{"compound": "Cr3Si", "space_group": "Pm-3n", "method": "revPBE", "ΔE_f [eV atom⁻¹]": -0.32, "experimental value": "formation enthalpy = -30 kcal/mol (298 K)"}
{"compound": "Cu3N", "space_group": "Pm-3m", "method": "rVV10", "remark": "the highest polar mode's", "ω_TO(Γ) [cm⁻¹]": 611}
{"compound": "NdFeO3", "space_group": "Pnma", "method": "DFT (r2SCAN)", "remark": "in its own antiferromagnetic order; 4f moments left out", "net magnetic moment μ [Bohr magnetons per atom]": 0.00}
{"compound": "K2NiF4-type Sr2RuO4", "method": "revPBE", "c33 [GPa]": 200, "c44 [GPa]": 59.3, "c66 [GPa]": 52.0, "experimental value": "C33 = 257.2 GPa (tetragonal layered perovskite, single crystal, 4 K, resonant ultrasound spectroscopy), C44 = 69.5 GPa (tetragonal layered perovskite, single crystal, 4 K, resonant ultrasound spectroscopy), C66 = 61.2 GPa (300 K, resonant ultrasound spectroscopy)"}
{"compound": "K2Si2O5", "space_group": "Cc", "method": "revPBE+D3", "unit-cell parameter a [Å]": 16.197, "length of lattice vector b [Å]": 11.372, "lattice parameter c [Å]": 9.931, "unit-cell angle β [deg]": 115.13}
{"compound": "La4Ni3O10", "space_group": "Cmce", "method": "r2SCAN+D4", "ΔE_f [eV atom⁻¹]": -2.74}
{"compound": "brownmillerite Ca2Fe2O5", "method": "r2SCAN+U", "calculated direct band gap [eV]": 2.32}
{"compound": "alpha-MoO3", "space_group": "Pnma", "method": "PBE0", "remark": "it relaxed far from the starting structure", "ΔE_f [eV atom⁻¹]": -1.86, "experimental value": "formation enthalpy = -745 kJ/mol (orthorhombic, 298 K)"}
{"compound": "NaCl-type KI", "method": "revPBE", "ω_TO(Γ) [cm⁻¹]": 72.4, "experimental value": "zone-centre TO phonon = 100.9 cm⁻¹"}
{"compound": "orthorhombic InVO4", "method": "vdW-DF-cx, Reuss's bound, as under hydrostatic pressure", "bulk modulus B [GPa]": 74, "experimental value": "bulk modulus = 69 GPa (powder, synchrotron X-ray diffraction in a diamond-anvil cell)"}
{"compound": "α-BeH2", "space_group": "Ibam", "method": "vdW-DF2", "bulk modulus B [GPa]": 24}
{"compound": "TaMn2", "space_group": "P63/mmc", "method": "DFT (r2SCAN)", "cohesive energy (E_c) [eV atom⁻¹]": 4.90}
{"compound": "OsO2", "space_group": "P42/mnm", "method": "DFT-PBEsol", "unit-cell parameter a [Å]": 4.458, "lattice parameter c [Å]": 3.184, "experimental value": "a = 4.51, c = 3.19 Å (tetragonal)"}
{"compound": "c-Hf3N4", "method": "vdW-DF2", "polycrystalline shear modulus G [GPa]": 45.3, "Young's modulus (isotropic average) [GPa]": 122, "effective isotropic Poisson ratio": 0.343, "c11 [GPa]": 224, "c12 [GPa]": 82.0, "c13 [GPa]": 82.0}
{"compound": "CdCl2", "space_group": "R-3m", "method": "vdW-DF3-opt2", "unit-cell parameter a [Å]": 3.841, "lattice parameter c [Å]": 17.369, "experimental value": "a = 3.854, c = 17.46 Å (hexagonal)"}
{"compound": "barite (BaSO4)", "method": "DFT-PBE", "c33 [GPa]": 91.2, "c44 [GPa]": 0.8, "c66 [GPa]": 16.5}
{"compound": "B4C", "space_group": "Cm", "method": "SCAN", "bulk modulus B [GPa]": 250, "experimental value": "B4C (R-3m): bulk modulus = 248 GPa"}
{"compound": "PtSe2", "space_group": "P-3m1", "method": "HSEsol", "calculated direct band gap [eV]": 0.87}
{"compound": "GaV4S8", "space_group": "F-43m", "method": "B3LYP", "spin moment at the V site [Bohr magnetons]": 1.70, "experimental value": "GaV4S8 (rhombohedral lacunar spinel, R3m): ordered moment = 0.22 μB (for V, 1.5 K, powder neutron diffraction)"}
{"compound": "cubic perovskite BaZrO3", "method": "PBE0", "high-frequency dielectric constant": 4.22, "experimental value": "electronic permittivity = 4"}
{"compound": "cubic perovskite CsSnCl3", "method": "r2SCAN0", "atomic volume [Å³ per atom]": 34.5, "experimental value": "volume = 33.35 Å³/atom (diffraction)"}
{"compound": "beta-BeI2", "method": "HSE06, corrected for spin-orbit coupling", "remark": "it relaxed far from the starting structure", "calculated energy gap [eV]": 4.91}
{"compound": "zinc-blende CdSe", "method": "vdW-DF-cx", "atomic volume [Å³ per atom]": 28.4, "experimental value": "CdSe (P63mc): volume = 28.05 Å³/atom (diffraction)"}
{"compound": "LaTe3", "space_group": "Cmcm", "method": "optB86b-vdW", "P-wave velocity [km s⁻¹]": 3.26, "transverse acoustic velocity [km s⁻¹]": 1.83, "Θ_D [K]": 183, "experimental value": "Debye temperature = 180 K (from the low-temperature heat capacity, on a single crystal)"}